| Formula | Space group | System | Theory | Remark | Result | measured |
|---|---|---|---|---|---|---|
| YSc4In2N7 | R3m, #160 | (11-20) plane strained biaxially by -3% | DFT-PBEsol | - | atomic volume 11.5 Å^3/atom | - |
| Bi3TiAl2O9 | P4/mmm, #123 | at 8 GPa | DFT-PBEsol | - | relative change in volume ΔV/V_0 -3.755 % | - |
| LiFeI4 | - | 2D form | AM05 | - | maximum local spin moment 3.515 μ_B | - |
| alpha-BiB3O6 | C2, #5 | (100) plane strained biaxially by +2.25%, remaining dimensions unchanged | DFT-PBE | doubtful | hole effective mass m_h* harmonically averaged over directions 1.675 m_0 | - |
| Ba2As2O5 | P21/c, #14 | - | MS2 | - | effective mass of electrons 1.06 m_0 | - |
| Sr2HfTiO6 | Pmm2, #25 | - | DFT-r2SCAN | - | effective mass of electrons 1.34 m_0 | - |
| Zn3S2Se | Cm, #8 | -0.8% axial strain in the [100] direction | PET-MAD-S 1.6 (machine-learned potential) | - | total energy per atom referenced to zero strain 0.380 meV per atom; uniaxial tensile stress (negative in compression) -0.711 GPa | - |
| HgBr | Fm-3m, #225 | - | DFT (LDA) | - | atomic volume 26.6 Å^3/atom | HgBr (I4/mmm): volume = 30.00 Å³/atom (diffraction) |
| Mn2NiPdSb2 | R3m, #160 | - | PET-OMat-S (machine-learned potential) | - | lowest optical phonon frequency at Γ (imaginary shown as negative) 76.51 cm^-1 | - |
| Sr2TiSnO6 | P4/mmm, #123 | - | PBE+U | - | atomic volume 13.1 Å^3/atom | - |
| TlF | Fm-3m, #225 | - | WC | - | computed minimum direct energy gap 1.768 eV | - |
| Al4Te2SeS | P3m1, #156 | -2% axial strain in the [1-100] direction | HSE06@PBE | - | computed minimum direct energy gap 2.043 eV | - |
| Ni2Cu2N | P4/mmm | - | DFT (LDA) | - | magnetic moment per atom 0.02 Bohr magnetons per atom | - |
| Ba2ZrTiO6 | P4mm | started as Cm | DFT-PBEsol | - | lowest optical phonon frequency at Γ (imaginary shown as negative) 90.00 cm^-1; average electronic part of the relative permittivity 5.364; long-wavelength refractive index n_∞ averaged over polarisation directions 2.316; double refraction (n_e − n_o) -0.089 | - |
| Cd2Zn2S3Se | P3m1, #156 | - | Stillinger-Weber (force field) | - | atomic volume 22.7 Å^3/atom | - |
| AlBN2 | - | 2D form | RPBE+D3 | - | ionization potential 5.19 eV | - |
| K2TaNbO6 | Pm, #6 | (001) plane strained biaxially by -0.75% | HSE06@PBE | - | computed minimum direct energy gap 4.337 eV | - |
| antifluorite Li2Se | - | (110) plane strained biaxially by +1% | DFT-PBE | - | total energy per atom referenced to zero strain 0.729 meV per atom; mean biaxial stress (tension positive) 0.751 GPa | - |
| WS2 | P63/mmc, #194 | (0001) plane strained biaxially by +2.4% | GFN1-xTB (tight binding) | - | computed minimum direct energy gap 1.775 eV | WS2 (P63/mmc): smallest direct gap = 1.97 eV (roughly, as the A exciton's energy, at an unstated temperature, by spectroscopic ellipsometry, on exfoliated multilayer flakes) |
| PtPdNi2Si4 | Pm, #6 | - | DFT-PBEsol | - | unit-cell parameter a 5.350 Å; b-axis lattice constant 3.414 Å; length of lattice vector c 5.803 Å; volumetric mass density 8.321 g/cm^3; mean distance to the closest neighbouring atom 2.321 Å; conventional unit cell angle β 90.05 deg | - |
| CuGaCl4 | Cmmm, #65 | - | PET-MAD-S 1.6 (machine-learned potential) | doubtful: it includes the strain energy of another functional's geometry | ΔH_f -0.98 eV per atom | - |
| gamma-Si3N4 | Fd-3m | - | WC | doubtful: it includes the strain energy of another functional's geometry | ΔE relative to P63/m 91.30 meV per atom | - |
| BaCaRu2O6 | P4/mmm, #123 | at 10 GPa | DFT-r2SCAN | - | near-Fermi-level density of states (DOS, window half-width ≈ 0.2 eV) 0.230 states/eV per atom; near-E_F spin polarization -67.96 %; maximum local spin moment 1.416 μ_B | - |
| Pd2GeSi | P4/mmm, #123 | - | DFT-PBE | - | atomic volume 15.1 Å^3/atom | - |